DFT results

crystal & space group & case & functional & remark & result & expt. \\
\hline
monoclinic Ti$_2$SiO$_6$ & No. 5 & -3% uniaxial strain along [001] & rigid-ion Morse (force field) & - & strain energy per atom 1.697 meV atom⁻¹; applied uniaxial stress (σ > 0 for tension) -1.121 GPa & - \\
tetragonal Al$_2$GaInN$_4$ & No. 111 & - & GLLB-SC & - & orientationally averaged effective hole mass (harmonic average) 0.552 m₀ & - \\
GaAl3N4 & P-43m & -1% biaxial strain in the (001) plane & PET-OMAD-S (machine-learned potential) & - & strain energy per atom 1.794 meV atom⁻¹; mean in-plane stress (negative in compression) -2.755 GPa & - \\
EuMg2Sb2 & P-3m1 & - & r2SCAN & - & total magnetic moment per atom 1.40 μB per atom & saturation moment per atom 1.4 μB (trigonal CaAl2Si2-type, single crystal, in a saturating field, 1.8 K, isothermal magnetization up to 5.5 T) \\
cinnabar CdTe & P3221 & on the lattice of HgTe & PBEsol & - & avg. NN distance r$_{NN}$ 2.800 Å; average nearest-neighbor distance at the 4-coordinate Cd site 2.832 Å & - \\
orthorhombic AlAuMn$_2$ & No. 47 & +1.5% biaxial strain in the (001) plane, other dimensions held & r2SCAN & - & total magnetic moment per atom 1.80 μB per atom & - \\
Sr2SnPbO6 & Fm-3m & - & r2SCAN & doubtful & orientationally averaged effective hole mass (harmonic average) 1.075 m₀ & - \\
Sn & P4/nmm & +2% uniaxial strain along [001], other dimensions held & LDA & - & mean density of states in a window of roughly ±0.4 eV centred on E$_F$ 0.564 states/eV per atom; strain energy per atom -2.137 meV atom⁻¹; applied uniaxial stress (σ > 0 for tension) 2.508 GPa & - \\
GaSbP2 & P-4m2 & - & optB88-vdW & - & theoretical VBM–CBM gap 0.00 eV & - \\
In2B2N3P & P3m1 & on the lattice of Ga2B2N3P & r2SCAN+rVV10 & - & mean density of states in a window of roughly ±0.2 eV centred on E$_F$ 0.263 states/eV per atom & - \\
CdCl2-type NiCl2 & R-3m & -2% biaxial strain in the (0001) plane & PBE+D3(BJ) & - & strain perpendicular to the (0001) plane 1.337 % & - \\
hexagonal AgCs$_5$Se$_3$ & No. 189 & - & PET-OMat-S (machine-learned potential) & - & mean atomic volume 48.1 Å³ per atom & - \\